A sheet of As2S3 (+2% uniaxial strain in its plane, at right angles to a shortest lattice vector) was studied in PBE+D4, where its E_vac − E_CBM equals 3.84 eV.

GaB3N2P2 [Pmm2] was studied in PBE+D3(BJ), where its lowest optical phonon frequency at Γ (imaginary shown as negative) equals -175.6 cm-1.

Ruddlesden-Popper strontium orthostannate [I4/mmm, #139] was studied in LAK, where its theoretical direct gap Eg,dir equals 4.295 eV. Experiment gives Sr2SnO4 (Cmce) an optical gap of 4.6 eV (roughly, at an unstated temperature, by optical absorption).

Within PBEsol, fluorite-type NbH2 [Fm-3m] is found to have a density ρ of 6.852 g cm⁻³, an average nearest-neighbor distance of 1.955 Å, a lattice parameter a of 4.515 Å and an average distance from the Nb site to its 8 nearest neighbors of 1.955 Å. Measurements on it find a = 4.563 Å (fluorite type).

Within AM05, C2SiTa [P3m1, #156] (remark: doubtful) is found to have a N(E) within ~0.4 eV of EF of 0.184 states/eV per atom.

ordered SrHf0.5Ti0.5O3 [Amm2, #38] was studied in mBJ (remark: doubtful), where its hole effective mass mh* harmonically averaged over directions equals 1.605 m₀.

Within PBEsol, ordered InAs0.5Sb0.5 [P-4m2, #115] is found to have a bulk modulus K of 48 GPa.

neodymium orthoferrite (NdFeO3) was studied in PBE+U, where its heat of formation equals -2.82 eV per atom. Measurements on it find a formation enthalpy of -1360 kJ/mol (compiled experimental thermochemistry).